First-principles data

r2SCAN predicts that Sn2GaIrAc (I4mm) has a density ρ of 10.03 g/cm³, a decomposition energy (negative if stable) of -36 meV atom⁻¹, an E_coh of 4.71 eV atom⁻¹ and a total DOS at the Fermi energy of 0.27 per eV per atom.
vdW-DF-cx gives AuSrI (R-3m) an E_exf of 11.7 meV/Å^2.
r2SCAN gives AlYF6 (R-3m) a calculated smallest direct band-gap energy Eg,dir of 7.36 eV.
r2SCAN gives Y2Ra3O5Se (P4/mmm) a magnetic moment of 0.00 μ_B/atom.
HSE06 gives TaO(AsO4) (P4/n) a calculated smallest direct band-gap energy Eg,dir of 5.65 eV.
VASP (PBEsol with hybrid band edges) predicts that SnSe:Na ([Na] = 10^17.5 cm⁻³, growth temperature 400 °C, anion share 1) (remark: in holes, at the solubility limit) has a log10 of the doping limit in cm⁻³ of 19.78.
PBEsol Born-Oppenheimer dynamics predicts that the Zn recoil in GaP under −2% strain has a threshold displacement energy (TDE) of 6.48 eV.
HSE06+D3 predicts that GaCuTl2O3 (Cm) has a magnetic moment of 0.00 μ_B/atom.
DD-RSH-CAM with spin-orbit coupling gives K4Rb4I7Br (P-43m) a calculated bandgap of 5.79 eV.
r²SCAN+rVV10 gives CaThBi4 (Cmcm) an enthalpy of formation of -0.66 eV atom⁻¹.
r²SCAN+rVV10 predicts that a (100)-oriented PbLa3C surface (Pm-3m) has a specific surface energy of 0.89 J/m².
Experimentally, ScPd (Pm-3m) has a formation enthalpy of -179 kJ/mol, or -0.926 eV/atom. r2SCAN predicts that ScPd (Pm-3m) has an enthalpy of formation of -0.91 eV atom⁻¹.
PBE gives BiCaBa (I4/mmm) a magnetic moment of 0.00 μ_B/atom.
r²SCAN's harmonic phonons, and in part a learned potential's expansion of a structure that it relaxed and DFT didn't predicts that antiperovskite lithium oxide bromide has a zero-point renormalization of the band gap (r2SCAN phonons) of -393 meV, a band-gap shift ΔEg at 300 K from the static-lattice value, using r2SCAN phonons of -482 meV and a band gap temperature coefficient near 300 K (r2SCAN phonons) of -0.579 meV/K.
r²SCAN+rVV10 predicts that PdAg2O2 (Immm) has an enthalpy of formation of -0.34 eV atom⁻¹.
PBEsol gives F on Si(111) at +0.6% strain a ΔE_graft of -0.798 eV per site.